Formula  Symmetry  Theory  Result  expt.
MgMnSe2  Pnnm  DFT (r2SCAN)  formation energy per atom -1.2 eV atom⁻¹  -
Ti2Cu4Sn3  P3m1  DFT (r2SCAN)  formation energy per atom -0.1 eV atom⁻¹  -
Th2Be2C  R-3m  DFT (r2SCAN)  V/N 18 Å³ per atom  -
KLi2Bi  Fm-3m  r2SCAN with spin-orbit coupling  Eg (r2SCAN+SOC) 0.80 eV  -
ThZr2O6  C2/c  DFT (r2SCAN)  electronic contribution to the dielectric constant from r2SCAN 4.65  -
tetragonal SrCuO2  -  DFT (r2SCAN)  density ρ 5.78 g cm⁻³; formation energy ΔEcp relative to the most competing phases 9 meV/atom; cohesive energy of the solid 4.77 eV atom⁻¹  SrCuO2 (Cmcm): density = 5.32 g/cm³ (single crystal, X-ray density)
YPtSi  Pnma  DFT (r2SCAN)  V/N 19 Å³ per atom  -
β-uranium disilicide  P6/mmm  DFT (r2SCAN)  V/N 18 Å³ per atom  volume = 20.08 Å³/atom (diffraction)